DFT results

With DFT (PBEsol), we obtain for As_Se (site 3 of 3) in a sheet of In2Ga2Se3Te (8.33% As) a thickness between the outermost atoms of 5.326 Å, a mean dopant-site bond length (CN = 3) of 2.488 Å and a change in the in-plane area per atom of -0.143 %.
Calculations on V_Al^0 (site 1 of 3) in GaAlAs2 (Cm) (36-atom cell) with DFT (PBEsol) yield a calculated largest Eg near the Fermi energy of 0.650 eV and a calculated HOMO-LUMO gap of 0.000 eV.
Calculations on Sb_Zr in Ruddlesden-Popper Ba2ZrO4 (I4/mmm) (1 in 5) with vdW-DF-cx yield a total magnetic moment per cell of 1 Bohr magnetons and a largest local spin magnetic moment μ_spin of 0.245 Bohr magnetons.
Calculations on Cd substituting for Bi in BiVS4 (P-6m2) (1 in 4) with PBE+D3(BJ) yield a lattice constant a of 3.425 Å, a cell length c of 11.27 Å, a mean dopant-site bond length (CN = 6) of 2.631 Å and a volumetric strain based on volume per atom of -5.085 %.
Calculations on Co_Cu (8-fold site) in BaCu3Ga4 (P4/mmm) (8.33% Co) with RPBE yield a DOS within ~0.4 eV of EF of 0.465 states/eV per atom.
With Stillinger-Weber (force field), we obtain for ZnCd2S3 (Cmc2_1) an average volume per atom of 23.0 Å³/atom.
Calculations on V_S^0 (site 2 of 2) in Hf3S4Se2 (P-3m1) (36-atom cell, from the pure elements) with MACE-MPA-0+D3(BJ) (machine-learned potential) yield a defect formation energy of 3.82 eV.
With DFT-LDA, we obtain for the (100) face of GaAl (Aem2) (13.7 Å film) a calculated band gap Eg of 0.00 eV.
Calculations on the (100) face of KNi2Se2 (I4/mmm) (3.9 Å film) with DFT-LDA yield a DOS within ~0.2 eV of EF of 0.832 states/eV per atom.
Calculations on the (11-20) surface of wurtzite CdS (P63mc) (12.4 Å film) with HSE06@PBE yield a calculated band gap Eg of 2.58 eV. In experiments on bulk CdS (P63mc), the band gap is 2.4 eV (295 K).
Calculations on H5As2PO10 (P-1) with PBE0@PBE yield a calculated band gap Eg of 6.71 eV.
Calculations on Li2TaNbO6 (R3) with r2SCAN meta-GGA yield a static relative permittivity of 36.9.
With DFT-LDA, we obtain for a neutral H interstitial in rutile HfO2 (P42/mnm) (24-atom cell) a maximum atomic displacement in the host lattice of 0.386 Å.
With DFT (PBE), we obtain for RuCo3Si4 (R3) a DOS within ~0.4 eV of EF of 0.515 states/eV per atom, a DOS spin polarization near EF of -27.33 % and a largest local spin magnetic moment μ_spin of 0.298 Bohr magnetons.
Calculations on the (100) surface of TaNbN (P4/nmm) (6.2 Å film) with DFT-LDA yield a work function Φ of 3.92 eV.
Calculations on YFeNi3Pt (P-6m2) with DFT (PBEsol) yield a DOS within ~0.4 eV of EF of 1.098 states/eV per atom, a DOS spin polarization near EF of -44.27 % and a largest local spin magnetic moment μ_spin of 2.627 Bohr magnetons.
Calculations on the (11-20) face of MnCoNi (P3m1) (4.9 Å film) with DFT (PBEsol) (remark: doubtful) yield a calculated band gap Eg of 0.00 eV.
Calculations on Se5S4 (P1) with PBE+D3 (remark: doubtful) yield a hole effective mass mh* harmonically averaged over directions of 0.387 m_e.
Calculations on the (110) face of NaAgCl2 (P4/mmm) (5.5 Å film) with DFT (PBEsol) yield a calculated band gap Eg of 1.72 eV.
With r2SCAN+SOC, we obtain for As substituting for Si (next to 2 Si, 4 Ti and 2 Zr) in ZrTi3Si8 (Amm2) (1 in 24) (remark: doubtful: it includes the strain energy of another functional's geometry) a substitution energy of 0.30 eV.
Calculations on AgCdAsS3 (Cc) with HSE06 hybrid DFT yield a calculated band gap Eg of 2.54 eV. As measured, AgCdAsS3 (C2/c) has a band gap of 2.2 eV (powder).
Calculations on the (11-20) face of calcium nitride hydride (P-3m1) (10.4 Å film) with WC (remark: doubtful: it includes the strain energy of another functional's geometry) yield a γ_surf of 1.03 J/m^2.
Calculations on YInAl4N6 (Cm) with TPSS yield a hole effective mass mh* harmonically averaged over directions of 1.348 m_e.
Calculations on BaSrRuO4 (I4mm) with MACE-MPA-0 (machine-learned potential) yield a Voigt–Reuss–Hill shear modulus of 40.52 GPa, a Hill-averaged Young's modulus of 107.5 GPa, a second-order elastic constant C11 of 145.2 GPa, a second-order elastic constant C12 of 78.62 GPa, a second-order elastic constant C13 of 77.89 GPa and a second-order elastic constant C33 of 172.5 GPa.